Calculated properties

1. tetragonal HfTaSe (P4/nmm): r2SCAN+D3(BJ) cell length a 3.478 Å, c-axis length 9.782 Å
2. monoclinic BaCa3La2Nb2O12 (Pm): SCAN+rVV10 theoretical E_g 3.67 eV
3. RhPdZnGa, (110) slab, roughly 8 Å in thickness, outermost Ga sites occupied by Sn: HSE E_vac − E_F 4.64 eV
4. SrZnO2 (Pnma): r²SCAN average volume per atom 13.7 A^3/atom; vs measured: volume 13.90 Å³/atom (diffraction)
5. orthorhombic PdGeSe (Pca2_1): PET-OMat-S (machine-learned potential) E_form -0.41 eV per atom
6. orthorhombic Mo2IrRh (Pmm2), neutral Va_{Rh}, 32-atom supercell: HSE density of electronic states g(E) within roughly 0.4 eV on either side of the Fermi level 0.632 states/eV per atom
7. ZrP2O6F2, neutral Va_{P} in a sheet, 33-atom supercell: HISS (remark: doubtful) E_vac − E_VBM 8.35 eV
8. rhombohedral Sr2AsCl (R-3m), (11-20)-oriented surface, slab thickness = 11.1 Å: HSE EA 2.42 eV